| Crystal | Symmetry | System | Theory | Remark | Result | measured |
|---|---|---|---|---|---|---|
| PdPb2 | No. 140 | - | BEEF-vdW | - | longitudinal speed of sound 2.59 km/s; transverse speed of sound 1.14 km/s; Debye temperature 129 K | Debye temperature 147 K (single crystal, calorimetric, normal-state low-temperature specific heat) |
| molybdenum borocarbide | No. 63 | - | revTPSS | - | formation energy -0.3 eV/atom | - |
| Pr2Te4O11 | No. 15 | on the r2SCAN structure | CAM-B3LYP | 4f levels left out | theoretical band gap 7.7 eV | - |
| 2-MnP4 | P-1 | - | vdW-DF-cx | - | spin moment of Mn 0.00 μB | - |
| tetragonal TlInSe2 | I4/mcm | - | rev-vdW-DF2 | - | formation energy -0.5 eV/atom | - |
| rhodium(III) sulfide | No. 60 | on the r2SCAN structure | HISS | - | theoretical least direct gap 1.59 eV | band gap 0.8 eV (orthorhombic, thermal gap) |
| calcium hydroxide | No. 164 | - | B3LYP | - | bulk modulus 25 GPa | bulk modulus 39.6 GPa (trigonal portlandite (brucite group), single crystal, Brillouin spectroscopy) |
| potassium trihydrogen selenite | No. 60 | - | revPBE+D3 | - | formation energy -1.0 eV/atom | formation enthalpy -1329.1 kJ/mol (polycrystal, 298.15 K, solution calorimetry) |
| BaSn5 | No. 191 | - | BEEF-vdW | - | volume 32 Å³/atom | - |
| Ba3Ho2P4S16 | No. 60 | - | r²SCAN | - | lattice constant a 19.261 Å; lattice constant b 10.336 Å; lattice constant c 12.676 Å | a = 19.088, b = 10.248, c = 12.565 Å (293 K, diffraction, on the paper's own axes) |
| Pd2Al | No. 62 | - | r2SCAN+D4 | - | lattice constant a 5.399 Å; lattice constant b 4.066 Å; lattice constant c 7.765 Å | - |
| Ag2GeS3 | No. 36 | - | PBE+D3 | - | lattice constant a 11.691 Å; lattice constant b 6.968 Å; lattice constant c 6.460 Å | a = 11.788, b = 7.075, c = 6.343 Å (300 K, synchrotron powder XRD, on the paper's own axes) |
| Sr2Si5N8 | Pmn21 | - | r2SCAN0 | - | volume 12 Å³/atom | - |
| CrCl2 | Pnnm | - | PBE0 | - | volume 25 Å³/atom | volume 23.00 Å³/atom (diffraction) |
| potassium tetracyanocadmate | No. 227 | - | B3LYP | - | elastic constant C33 20.9 GPa; elastic constant C44 3.3 GPa; elastic constant C66 3.3 GPa | - |
| SrMgSnSe4 | Fdd2 | - | GGA-PBE | - | lattice constant a 22.099 Å; lattice constant b 22.329 Å; lattice constant c 13.545 Å | a = 21.76, b = 21.858, c = 13.406 Å (293 K, diffraction, on the paper's own axes) |
| arsenic triiodide | No. 148 | on the r2SCAN+rVV10 structure | DD-r2SCANH with spin-orbit coupling | - | theoretical least direct gap 2.87 eV | - |
| CeCu2Si2 | No. 139 | - | vdW-DF-cx | - | lattice constant a 4.054 Å; lattice constant c 9.732 Å | a = 4.1, c = 9.924 Å (ThCr2Si2 type, powder, 300 K, X-ray diffraction) |
| B2 ScAu | - | - | revTPSS | - | volume 19 Å³/atom | volume 19.14 Å³/atom (diffraction) |
| cadmium silicon phosphide chalcopyrite | - | - | r2SCAN+D3 | - | lattice constant a 5.668 Å; lattice constant c 10.424 Å | a = 5.68, c = 10.431 Å (chalcopyrite) |
| Mn3B4 | No. 71 | - | rev-vdW-DF2 | - | net magnetic moment 0.3 μB/atom | - |
| Cs3Bi2Br9 | P-3m1 | - | r2SCAN, corrected for spin-orbit coupling | - | formation energy -1.4 eV/atom | - |
| spinel iron chromite | - | - | HSE | in its own antiferromagnetic order | net magnetic moment 0.0 μB/atom | saturation moment per atom 0.11 μB (spinel) |
| zinc-blende AlP | F-43m | - | HSE | - | static dielectric constant 9 | static permittivity 9.8 (zincblende, 298 K) |
| silver chromate | No. 62 | - | revPBE+D3 | D3 may have made this false | lattice constant a 10.057 Å; lattice constant b 6.933 Å; lattice constant c 5.603 Å | a = 10.065, b = 7.013, c = 5.538 Å (powder X-ray diffraction, on the paper's own axes) |
| CuF | F-43m | - | r²SCAN | - | cohesive energy 3.32 eV per atom | - |
| alpha-CsCl | Pm-3m | - | vdW-DF2 | without LO-TO splitting | highest zone-center phonon frequency 93 cm-1 | CsCl (Pm-3m): highest zone-centre phonon 101 cm⁻¹ (film, far-infrared transmission) |
| cubic potassium zinc fluoride | - | - | revPBE+D3 | - | theoretical least direct gap 5.37 eV | - |
| hcp thulium | No. 194 | - | r²SCAN | - | bulk modulus 46 GPa | bulk modulus 44.5 GPa (CRC handbook value) |
| BaDy2CuO5 | Pnma | - | B3LYP | in its own antiferromagnetic order; 4f moments left out | net magnetic moment 0.0 μB/atom | - |
| Sn2Ta2O7 | Fd-3m | - | vdW-DF2 | - | volume 15 Å³/atom | volume 13.08 Å³/atom (diffraction) |
| scheelite-type lead tungstate | No. 88 | - | B3LYP | of the electrons alone, at long wavelengths | refractive index 2.04; birefringence 0.0510 | refractive index 2.2 (stolzite, at 589 nm, natural mineral), size of the birefringence 0.08 (stolzite, at 589 nm) |